{"formula": "(11-20)-oriented Li1 Sb1 Te2 surface", "sg": "P-3m1", "case": "6.4-Å-thick slab", "xc": "PBE", "conduction band minimum below the vacuum level [eV]": 4.74}
{"formula": "ordered Sn0.625Si0.25Ge0.125", "sg": "I-42m", "xc": "PBE", "remark": "doubtful: it includes the strain energy of another functional's geometry", "E_form [eV atom⁻¹]": 0.11}
{"formula": "(11-20)-oriented wurtzite ZnS surface", "case": "7.6-Å-thick slab", "xc": "HSE06@PBE", "ionization energy [eV]": 7.03, "expt.": "ZnS (phase not stated): ionisation energy 7.5 eV"}
{"formula": "(11-20)-oriented Al1 H1 Sn1 Sr1 surface", "sg": "P3m1", "case": "8.9-Å-thick slab", "xc": "HSE06", "theoretical lowest direct bandgap [eV]": 0.943}
{"formula": "BaPtSb", "sg": "P-6m2", "case": "(11-20) surface, 11.3 Å film", "xc": "PBE", "theoretical VBM–CBM gap [eV]": 0.00, "expt.": "bulk BaPtSb (P-6m2): band gap 0 eV (a metal, no gap)"}
{"formula": "ordered Sn0.5Ge0.5Se", "sg": "Pmc21", "case": "atomically thin sheet, number of layers: 1", "xc": "rev-vdW-DF2", "direction-averaged hole mass mh (harmonic mean) [mₑ]": 0.204}
{"formula": "C1 Hf1 N1 Nb1", "sg": "P3m1", "case": "W-for-Nb substitution (W(Nb)), 25% W-doped", "xc": "MS2", "remark": "doubtful", "average DOS within approximately ±0.4 eV of the Fermi level [states/eV per atom]": 0.266}
{"formula": "double perovskite Sr2AlTaO6", "sg": "Fm-3m", "case": "neutral Al on the Ta site (Al(Ta)), 40-site supercell", "xc": "PBE", "remark": "doubtful", "theoretical largest Eg near the Fermi energy [eV]": 3.652}